{"compound": "B19 VPt", "space_group": "Pmma", "method": "rVV10", "atomic volume [Å³ per atom]": 14.5, "measured": "VPt (P4/mmm): volume = 14.08 Å³/atom (diffraction)"}
{"compound": "ordered Cs0.5K1.5S0.5Se0.5", "space_group": "No. 160", "method": "PBEsol", "max. Γ phonon freq. (computed cell) [cm-1]": 186.1, "enthalpy of mixing ΔH_mix from the R-3m end members Cs4SSe and K4SSe [meV/atom]": 17.54}
{"compound": "ordered NaZnGe0.5Sn0.5", "space_group": "No. 187", "method": "PET-OMat-S (machine-learned potential)", "incompressibility [GPa]": 36}
{"compound": "Zr2Pt3Al", "space_group": "No. 166", "method": "HSE12s+SOC", "calculated band gap E_g [eV]": 0.00}
{"compound": "HfO2", "space_group": "Pca21", "method": "PBEsol", "static dielectric constant κ": 22.3, "measured": "HfO2 (orthorhombic ferroelectric, Pca21): static permittivity = 30 (approximate value, polycrystalline film)"}
{"compound": "strontium hexafluorozirconate (SrZrF6)", "space_group": "No. 67", "system": "on the lattice of BaZrF6", "method": "PBEsol", "static dielectric constant κ": 16.7}
{"compound": "Na2GeMoN4", "space_group": "No. 82", "system": "+1.6% uniaxial strain along [001]", "method": "r2SCAN", "static dielectric constant κ": 12.4}
{"compound": "K2V2Br5Cl", "space_group": "Amm2", "method": "r2SCAN", "remark": "not the ground state", "magnetic moment per atom [μB/atom]": 0.60}
{"compound": "AgLaY", "space_group": "Cmcm", "method": "r2SCAN", "electrical resistivity at 300 K [μΩ-cm]": 73.5}
{"compound": "NbW2RuN4", "space_group": "P3m1", "method": "SOGGA", "D(E) averaged from about 0.2 eV below to about 0.2 eV above E_F [states/eV per atom]": 0.482}
{"compound": "ordered Hg0.6Zn0.4Te", "space_group": "No. 119", "system": "+2.4% uniaxial strain along [001], other dimensions held", "method": "PBEsol", "softest optical mode frequency at q = 0 (negative if unstable) [cm-1]": 21.36}
{"compound": "CdTl4P4S", "space_group": "No. 160", "method": "BEEF-vdW", "atomic volume [Å³ per atom]": 28.8}
{"compound": "Zn3SiGe2P6", "space_group": "C2", "method": "HSE06", "max. Γ phonon freq. (computed cell) [cm-1]": 480.9, "enthalpy of mixing ΔH_mix from the P-4m2 end members ZnGeP2 and ZnSiP2 [meV/atom]": -0.589}
{"compound": "BaNbBiO6", "space_group": "No. 149", "method": "AM05", "ΔH_f [eV/atom]": -2.05}
{"compound": "cubic perovskite strontium metasilicate", "system": "-0.8% uniaxial strain along [110]", "method": "RS-DDH", "calculated band gap E_g [eV]": 5.44}
{"compound": "ordered AlAs0.2Sb0.8", "space_group": "No. 160", "system": "+3% uniaxial strain along [1-100], other dimensions held", "method": "PET-OMat-S (machine-learned potential)", "softest optical mode frequency at q = 0 (negative if unstable) [cm-1]": 38.27}
{"compound": "ordered Mg0.5Cd0.25Zn0.25Se", "space_group": "No. 111", "system": "on the lattice of Mg2CdZnS4", "method": "HSE06", "calculated band gap E_g [eV]": 3.23}
{"compound": "Tl2PtBr5F", "space_group": "No. 107", "method": "r2SCAN", "theoretical density [g/cm3]": 6.436, "mean NN distance [Å]": 2.596, "a-axis length [Å]": 7.291, "c lattice constant [Å]": 9.924, "first-shell ⟨d⟩ at the F site [Å]": 1.990}
{"compound": "trirutile magnesium tantalate", "method": "HSE06", "a-axis length [Å]": 4.723, "c lattice constant [Å]": 9.185, "theoretical density [g/cm3]": 7.816, "mean NN distance [Å]": 1.987, "shortest Mg–neighbor distance in the first coordination shell [Å]": 2.082, "longest Mg bond length in the first coordination shell [Å]": 2.109, "measured": "a = 4.713, c = 9.187 Å (trirutile)"}
{"compound": "NiPd5", "space_group": "No. 189", "method": "PBEsol", "remark": "without LO-TO splitting", "highest Γ-point phonon frequency [cm-1]": 231}
{"compound": "ordered Mg0.5Zn0.5SiSb1.5P0.5", "space_group": "No. 1", "method": "HSE06", "a-axis length [Å]": 5.995, "b-axis length [Å]": 6.092, "c lattice constant [Å]": 7.114, "theoretical density [g/cm3]": 4.279, "mean NN distance [Å]": 2.440, "shortest Si–neighbor distance in the first coordination shell [Å]": 2.279}
{"compound": "gallium(II) sulfide (GaS)", "space_group": "No. 166", "method": "LDA", "atomic volume [Å³ per atom]": 20.8, "measured": "GaS (P63/mmc): volume = 21.57 Å³/atom (diffraction)"}
{"compound": "Cs2RbTlPd2S4", "space_group": "No. 8", "system": "+1.12% shear strain between [001] and [010]", "method": "PBEsol", "energy difference ΔE with respect to the unstrained lattice [meV/atom]": 0.254, "shearing stress [GPa]": 0.270}
{"compound": "CaCr2As2", "space_group": "No. 164", "method": "PBEsol", "remark": "not the ground state", "softest optical mode frequency at q = 0 (negative if unstable) [cm-1]": 106.7}
{"compound": "AgSbF4", "space_group": "No. 123", "method": "TASK", "remark": "doubtful", "directional harmonic mean hole mass ⟨1/m_h*⟩⁻¹ [m_0]": 7.471}
{"compound": "yttrium oxytelluride (Y2O2Te)", "space_group": "No. 139", "system": "+1.6% uniaxial strain along [100], other dimensions held", "method": "LDA", "calculated minimum direct energy gap [eV]": 2.069}
{"compound": "CaClI", "space_group": "No. 12", "system": "-3% uniaxial strain along [001]", "method": "r²SCAN+D3(BJ)", "calculated minimum direct energy gap [eV]": 4.614}
{"compound": "orthorhombic perovskite lanthanum indate", "method": "r2SCAN", "softest optical mode frequency at q = 0 (negative if unstable) [cm-1]": 74.92, "direction-averaged optical dielectric constant": 4.478, "mean long-wavelength refractive index": 2.116}
{"compound": "Mg2TaO3", "space_group": "P-3m1", "method": "PBEsol", "theoretical density [g/cm3]": 7.941, "mean NN distance [Å]": 2.096, "a-axis length [Å]": 2.897, "c lattice constant [Å]": 7.985, "average Ta-site bond length (6 nearest neighbors) [Å]": 2.297}
{"compound": "ZrHf2TaN4", "space_group": "No. 10", "method": "OFR2", "remark": "doubtful: it includes the strain energy of another functional's geometry", "ΔH_f [eV/atom]": -1.76}
{"compound": "Nb4Pd", "space_group": "No. 69", "method": "PBEsol", "calculated band gap E_g [eV]": 0.00}
{"compound": "CdAs2", "space_group": "I4122", "system": "-3% biaxial strain in the (110) plane", "method": "r2SCAN", "softest optical mode frequency at q = 0 (negative if unstable) [cm-1]": 48.33}